{"compound": "ordered CdS₀.₅Se₀.₅", "space_group": "P4̄m2, #115", "method": "SevenNet-0 (machine-learned potential)", "volume [Å³ per atom]": 28}
{"compound": "PbCdSSe", "space_group": "R3m", "method": "DFT (LDA)", "hole mass (harmonic mean over directions) [m_e]": 0.437}
{"compound": "ZnW₆SiSe₆", "space_group": "P6̄, #174", "system": "+2.25% uniaxial strain along [0001]", "method": "PET-MAD-S 1.6 (machine-learned potential)", "volume [Å³ per atom]": 19}
{"compound": "molybdenum trisulfide", "system": "2D sheet, +1.5% uniaxial strain along a shortest lattice vector, other dimensions held", "method": "DFT-PBE", "remark": "doubtful: the cells may differ in a second way, such as a distortion that only some of them made, so their differences needn't come from the stated change", "mean electron mass [electron masses]": 1.84}
{"compound": "GaScMg₃O₆", "space_group": "R3m, #160", "system": "+2.25% shear strain between [1-100] and [0001]", "method": "DFT-PBEsol", "mean distance to the nearest neighbour [Å]": 1.966, "shortest distance from Ga to its first shell of neighbours [Å]": 1.900, "longest distance from Ga to its first shell of neighbours [Å]": 1.956}
{"compound": "ordered Ga₀.₇₅Al₀.₂₅As", "space_group": "P4̄m2, #115", "system": "+2% biaxial strain in the (001) plane, other dimensions held", "method": "PET-OMat-S (machine-learned potential)", "remark": "without LO-TO splitting", "top optical phonon [cm⁻¹]": 350}
{"compound": "ordered AlAs₀.₅Sb₀.₅", "space_group": "P4̄m2, #115", "system": "on the lattice of Ga2AsSb", "method": "PBE+D3(BJ)", "shear modulus (Hill average) [GPa]": 33.99, "Young's modulus (Hill average) [GPa]": 85.85, "elastic constant C11 [GPa]": 112.7, "elastic constant C12 [GPa]": 23.67, "elastic constant C13 [GPa]": 44.85}
{"compound": "SnAgLi₂", "space_group": "F4̄3m, #216", "method": "DFT-PBEsol", "energy of formation [eV per atom]": -0.4}
{"compound": "CoMnB₂", "space_group": "P2₁/m, #11", "method": "SevenNet-l3i5 (machine-learned potential)", "remark": "without LO-TO splitting", "top optical phonon [cm⁻¹]": 779}
{"compound": "Ni₆CoFe", "space_group": "R3̄m, #166", "method": "DFT-PBEsol", "net moment [μB per atom]": 1.0}
{"compound": "silver(II) oxide", "space_group": "I4₁/a, #88", "system": "+3% biaxial strain in the (100) plane", "method": "LAK", "volume [Å³ per atom]": 15, "experimental value": "unstrained AgO (I41/a): volume = 13.31 Å³/atom (diffraction)"}
{"compound": "AuYO₂", "space_group": "P6₃/mmc, #194", "system": "+1.5% biaxial strain in the (0001) plane", "method": "MACE-MPA-0 (machine-learned potential)", "energy relative to the unstrained cell [meV/atom]": 4.570, "mean in-plane stress, positive in tension [GPa]": 2.836}